monoclinic Ca₆Se₃O₂ in C2/m, No. 12 | HSE06 | frequency of the lowest Γ-point optical mode (negative values denote imaginary frequencies): 54.43 cm⁻¹
tetragonal Al₅Ir₄Rh in P4/mmm, No. 123 | PET-OMat-S (machine-learned potential) | incompressibility: 220 GPa
cubic CuWTa₂ in Fm-3m, No. 225 | PET-OMat-S (machine-learned potential) (remark: without LO-TO splitting) | top zone-centre optical mode: 176 cm⁻¹
orthorhombic BiHgNa₂ in Cmcm, No. 63 | GGA-PBEsol | average volume per atom: 27.9 Å³/atom
orthorhombic FeB₄ in Immm, No. 71 | GGA-PBEsol | average volume per atom: 7.1 Å³/atom [experimental value: FeB4 (Pnnm): volume = 7.28 Å³/atom (diffraction)]
tetragonal ZrSc₂MgN₄ in I-42m, No. 121 | HSE06 | computed Eg^dir: 3.546 eV | modulus of rigidity (Hill average): 51.01 GPa | Young's modulus E in the Hill approximation: 136.7 GPa | elastic stiffness constant C11: 174.0 GPa | elastic stiffness constant C12: 123.3 GPa | elastic stiffness constant C13: 124.8 GPa
tetragonal RuWTa₄ in P4/mmm, No. 123 | MACE-MPA-0 (machine-learned potential) | frequency of the lowest Γ-point optical mode (negative values denote imaginary frequencies): 69.99 cm⁻¹
tetragonal MnNaSb in P4/nmm, No. 129, -1.5% uniaxial deformation along [100] | WC | computed energy band gap: 0.64 eV
tetragonal Hf₃C₂N in I4/mmm, No. 139 | HSE06 | frequency of the lowest Γ-point optical mode (negative values denote imaginary frequencies): 138.4 cm⁻¹
tetragonal CuTaTi in P4/nmm, No. 129, pressurized to 3 GPa | r2SCAN+SOC | average volume per atom: 15.2 Å³/atom
monoclinic Al₃GaP₃Sb in Cm, No. 8 | MS-B86bl | formation enthalpy: -0.41 eV/atom
tetragonal InZnSc₂ in P4/mmm, No. 123, sheared by +6.75% between the [100] and [001] axes | WC | DOS within ~0.2 eV of EF: 0.793 states/eV per atom | Fermi velocity averaged over the Fermi surface: 2.768 10⁵ m/s
hexagonal CaSiTeO₆ in P-6c2, No. 188, [0001] axis strained by +4.5%, remaining dimensions unchanged | HLE16 | computed energy band gap: 3.68 eV
monoclinic Pb₃Sn₅Si₂ in Cm, No. 8 | HISS | computed energy band gap: 0.00 eV
Rh4ZnGe2 in P4/mmm | r2SCAN+SOC | DOS within ~0.2 eV of EF: 0.313 states/eV per atom
tetragonal Au₄BP in P4/mmm, No. 123 | LDA | average volume per atom: 16.0 Å³/atom
Pb3Sn2SeTe4 in R-3m | LDA (remark: without LO-TO splitting) | top zone-centre optical mode: 138 cm⁻¹
monoclinic SO₂ in P2₁, No. 4, pressurized to 3 GPa | HSE06+D3 | average volume per atom: 15.4 Å³/atom [experimental value: SO2 (Aea2) at ambient pressure: volume = 18.45 Å³/atom (143 K, diffraction)]
ilmenite-type TaLiO₃ | DSH | computed Eg^dir: 7.580 eV [experimental value: TaLiO3 (R3c): smallest direct gap = 4.9 eV (298 K)]
monoclinic BiSrBS₄ in C2/m, No. 12, +2.4% biaxial strain parallel to (100), zero out-of-plane strain | MS1 | computed Eg^dir: 2.341 eV
orthorhombic PtCuW₂ in Pmmm, No. 47 | HSE06 | average volume per atom: 14.5 Å³/atom
Ba2Sr2O3 in Cmm2 | B1WC (remark: doubtful: it includes the strain energy of another functional's geometry) | mixing enthalpy with respect to P-43m Ba₄O₃ and P-43m Sr₄O₃: 3.444 meV atom⁻¹
MoWO4 in P4/mmm | optB88-vdW (remark: doubtful: a missing or small moment may come from starting with too little spin, or none) | largest on-site spin moment: 0.000 μ_B
HfPt2S3Se3 in Cm | HSE06+D3(BJ) | computed energy band gap: 1.19 eV